SrZn2As2 [P-3m1, #164] was studied in DFT-HSE06, where its computed energy gap equals 1.15 eV.
Cs2LiAlF6 [R-3m, #166] was studied in DFT-HSE06, where its computed energy gap equals 9.59 eV.
In the lab, WTe2 (6-layer polytype, Pmn21) shows a band gap of 0.03 eV (film, doped, 2 layers, 10 K, ARPES). WTe2 [P-3m1, #164] was studied in DFT-HSE06, where its computed energy gap equals 1.37 eV.
Y2AlCrO6 [P21/c] was studied in r2SCAN+U, where its computed energy gap equals 3.43 eV.